Calculated properties

Q: What does HSE give for TaAgO3 [R-3c, rhombohedral]?
A: The calculated bandgap energy is 3.4 eV.

Q: What does r²SCAN give for Al2WTi2C4 [P63/mmc, hexagonal]?
A: The calculated bandgap energy is 0.0 eV.

Q: What does DD-r2SCANH give for CaAl12O19 [P63/mmc]?
A: The calculated bandgap energy is 8.3 eV.

Q: What does HSE give for cubic perovskite SrCsCl3?
A: The calculated bandgap energy is 6.3 eV.

Q: What does r²SCAN give for Cd3HgLi8Cl16 [Pm, monoclinic]?
A: The calculated bandgap energy is 2.5 eV.

Task: estimate the r²SCAN result for Ni3N [P6322, hexagonal].
Answer: calculated bandgap energy 0.0 eV

Task: estimate the HSE result for BaRaO2 [Pmmn, orthorhombic].
Answer: calculated bandgap energy 3.1 eV

Task: estimate the GGA-PBEsol result for Cu2Ni2Mn [I4/mmm, tetragonal].
Answer: calculated bandgap energy 0.0 eV

Task: estimate the r²SCAN result for Sr3H10B2F2 [P-1, triclinic].
Answer: calculated bandgap energy 3.6 eV

Task: estimate the HSE result for PbFCl-type HoSF (remark: 4f levels left out).
Answer: calculated bandgap energy 2.1 eV

Task: estimate the HSE result for Tl3BS3 [R3m, rhombohedral].
Answer: calculated bandgap energy 1.4 eV

Task: estimate the HSE06+D3 result for YSeF [Pmmn, orthorhombic].
Answer: calculated bandgap energy 2.9 eV

Q: What does r2SCAN+rVV10 give for PbPdTi [F-43m, cubic]?
A: The calculated bandgap energy is 0.4 eV.

Task: estimate the HSE result for CdNa2Cl4 [Pbam, orthorhombic].
Answer: calculated bandgap energy 5.2 eV

Q: What does HSE give for YAgSe2 [Pnma]?
A: The calculated bandgap energy is 2.8 eV.

Task: estimate the r²SCAN result for Pd3Ca [P63/mmc, hexagonal].
Answer: calculated bandgap energy 0.0 eV

Task: estimate the r²SCAN result for Ir3LuB4 [P63/m, hexagonal].
Answer: calculated bandgap energy 0.0 eV

Task: estimate the r²SCAN result for GdNa3Cs2O4 [Ibam, orthorhombic].
Answer: calculated bandgap energy 3.0 eV

Task: estimate the r2SCAN+rVV10 result for Sr2SiSe4 [P21, monoclinic].
Answer: calculated bandgap energy 2.8 eV

Q: What does r²SCAN give for W5Ga2C4 [P-6m2]?
A: The calculated bandgap energy is 0.0 eV.

Q: What does r²SCAN give for Zr5Mg2C4N2 [R-3m, rhombohedral]?
A: The calculated bandgap energy is 0.0 eV.

Q: What does evGW0 give for calcite (CaCO3)?
A: The calculated bandgap energy is 9.2 eV.

Q: What does DD-r2SCANH with spin-orbit coupling give for ZnCs2O2 [I4/mmm, tetragonal]?
A: The calculated bandgap energy is 5.0 eV.

Task: estimate the HSE result for Li2MgCl4 [Imma].
Answer: calculated bandgap energy 6.9 eV

Task: estimate the r2SCAN+rVV10 result for cubic antiperovskite Ca3SiO.
Answer: calculated bandgap energy 0.1 eV
When Ca3SiO (Pnma) is measured, the band gap is 0.87 eV (powder, diffuse reflectance).

Task: estimate the HSE result for CaCN2 [R-3m, rhombohedral].
Answer: calculated bandgap energy 4.9 eV

Q: What does r²SCAN give for Ba3ClF5 [P4/mmm]?
A: The calculated bandgap energy is 5.5 eV.

Task: estimate the r2SCAN+rVV10 result for HgCs2O2 [I4/mmm, tetragonal].
Answer: calculated bandgap energy 2.5 eV

Task: estimate the HSE result for Au3CsS2 [P-3m1, trigonal].
Answer: calculated bandgap energy 2.7 eV

Q: What does r²SCAN give for Ir4Rh4Mg4Si8H [Fmm2, orthorhombic] (spin-paired calculation)?
A: The calculated bandgap energy is 0.0 eV.

Task: estimate the LDA result for Co2TbGe2 [I4/mmm, tetragonal] (remark: 4f levels left out).
Answer: calculated bandgap energy 0.0 eV

Q: What does r²SCAN give for Tl5Pt3K2 [P6/mmm, hexagonal]?
A: The calculated bandgap energy is 0.0 eV.